At the PET-MAD (a learned potential that was trained on r2SCAN), at its own relaxed structure and not DFT's level, Al3F14Na5 in No. 128 shows a formation energy from the elements of -3.53 eV atom⁻¹. Experiment gives it a formation enthalpy of -7581.4 kJ/mol, or -3.5716 eV/atom (chiolite, single crystal, 298.15 K, solid-electrolyte emf).

At the GGA-PBE level, alpha-CdSO4 in Pmn21 shows a cell volume per atom of 13.1 Å^3/atom. Experiment gives it a volume of 12.12 Å³/atom (diffraction).